When GaSb (F-43m) is measured, the Knoop hardness is 450 kgf/mm² (25 g load, orientation-dependent), the longitudinal speed of sound is 4.3 km/s, the transverse speed of sound is 2.52 km/s and the Debye temperature is 266 K (referred to 0 K). We ran DFT-LDA on zinc-blende GaSb [F-43m] and found that its estimated Vickers hardness (empirical correlation) is 5.222 GPa, its longitudinal acoustic velocity (polycrystalline average) is 4.223 km s⁻¹, its polycrystalline transverse sound velocity is 2.458 km s⁻¹ and its Debye temperature from elastic constants is 268.1 K.
In the lab, Ge (Fd-3m) shows a microindentation hardness of 7.644 GPa, a longitudinal speed of sound of 5400 m/s, a transverse speed of sound of 3.26 km/s and a Debye temperature of 360 K (diamond, mean value). When diamond-cubic Ge [Fd-3m] is calculated with GFN1-xTB (tight binding), the estimated Vickers hardness (empirical correlation) is 4.922 GPa, the longitudinal acoustic velocity (polycrystalline average) is 4.776 km s⁻¹, the polycrystalline transverse sound velocity is 2.567 km s⁻¹ and the Debye temperature from elastic constants is 294.3 K.
When Sn (Fd-3m) is measured, the Debye temperature is 210 K (gray, calorimetric, low-temperature limit). When Sn (I41/amd) is measured, the Vickers hardness is 0.0647 GPa (polycrystal, load 0.49 N, 298 K, Vickers microhardness) and the transverse speed of sound is 1.67 km/s (polycrystal, 295 K). When Sn (phase not stated) is measured, the longitudinal speed of sound is 3.32 km/s (plate (bulk) velocity). We ran GFN1-xTB (tight binding) on gray tin (Sn) and found that its estimated Vickers hardness (empirical correlation) is 2.662 GPa, its longitudinal acoustic velocity (polycrystalline average) is 3.791 km s⁻¹, its polycrystalline transverse sound velocity is 1.755 km s⁻¹ and its Debye temperature from elastic constants is 180.9 K.